At the DFT (PBE) level, In2Mn2N3Cl3 [P-6m2] shows a mean density of states in a window of roughly ±0.2 eV centred on E_F of 0.172 states/eV per atom, a near-E_F spin polarization of 67.38 % and a maximum site-projected spin moment of 3.518 μB. At the PW91 level, IrCo [R-3m] (-2.25% biaxial strain in the (0001) plane, other dimensions held) (remark: not the ground state) shows a mean density of states in a window of roughly ±0.2 eV centred on E_F of 1.399 states/eV per atom, an average Fermi velocity of 3.939 10⁵ m/s, a near-E_F spin polarization of -0.56 % and a maximum site-projected spin moment of 1.184 μB. At the WC level, HfMnGe [P-62m] (+0.75% uniaxial strain along [0001]) (remark: doubtful: the result may owe much to the strain of another method's geometry) shows a mean density of states in a window of roughly ±0.2 eV centred on E_F of 0.936 states/eV per atom, a near-E_F spin polarization of -42.21 % and a maximum site-projected spin moment of 1.810 μB. According to DFT (PBEsol), PdPtSi [P6̄2m] has a mean density of states in a window of roughly ±0.2 eV centred on E_F of 0.175 states/eV per atom. According to DFT (PBEsol), YAg₂ [P6/mmm] has a mean density of states in a window of roughly ±0.2 eV centred on E_F of 0.706 states/eV per atom, an average Fermi velocity of 5.029 10⁵ m/s, a Voigt–Reuss–Hill shear modulus of 23.53 GPa, a Young's modulus (Voigt–Reuss–Hill average) of 64.06 GPa, a C11 of 139.1 GPa and a C12 of 98.83 GPa. At the DFT (PBE) level, PtIrAgCu [P3m1] shows a mean density of states in a window of roughly ±0.2 eV centred on E_F of 1.117 states/eV per atom, an average Fermi velocity of 3.039 10⁵ m/s, a near-E_F spin polarization of 1.38 %, a maximum site-projected spin moment of 0.297 μB, a Drude ħω_p (rms average over x, y and z) of 5.144 eV and a bare in-plane plasma frequency ω_p,ab of 5.495 eV. According to DFT (PBEsol), Co₂NiCu [Pmm2] (-1.2% biaxial strain in the (001) plane) has a mean density of states in a window of roughly ±0.2 eV centred on E_F of 1.049 states/eV per atom, an average Fermi velocity of 2.544 10⁵ m/s, a near-E_F spin polarization of -69.91 %, a maximum site-projected spin moment of 1.604 μB, an energy relative to the unstrained structure of 3.545 meV atom⁻¹ and an average of the two in-plane principal stresses (tension taken as positive) of -4.488 GPa. According to optB88-vdW, HfMoN₂ [P6̄m2] has a mean density of states in a window of roughly ±0.2 eV centred on E_F of 0.462 states/eV per atom and an average Fermi velocity of 4.388 10⁵ m/s. According to r2SCAN meta-GGA, holmium diboride [P6/mmm] (remark: doubtful) has a mean density of states in a window of roughly ±0.2 eV centred on E_F of 0.316 states/eV per atom and a near-E_F spin polarization of -8.32 %. According to DFT (PBE), fcc nickel has a mean density of states in a window of roughly ±0.2 eV centred on E_F of 1.694 states/eV per atom, an average Fermi velocity of 2.796 10⁵ m/s, a near-E_F spin polarization of -79.91 % and a maximum site-projected spin moment of 0.669 μB. Experiment gives it an ordered moment of 0.6 μB (for Ni, reduced to saturation at 0 K). At the DFT (PBEsol) level, MoCo9 [P-6m2] shows a mean density of states in a window of roughly ±0.2 eV centred on E_F of 0.937 states/eV per atom, a near-E_F spin polarization of -42.00 % and a maximum site-projected spin moment of 1.658 μB. At the DFT (PBE) level, NaNiSe₂ [C2/c] (-2% biaxial strain in the (001) plane) shows a mean density of states in a window of roughly ±0.2 eV centred on E_F of 0.702 states/eV per atom, an energy relative to the unstrained structure of 3.089 meV atom⁻¹ and an average of the two in-plane principal stresses (tension taken as positive) of -1.135 GPa.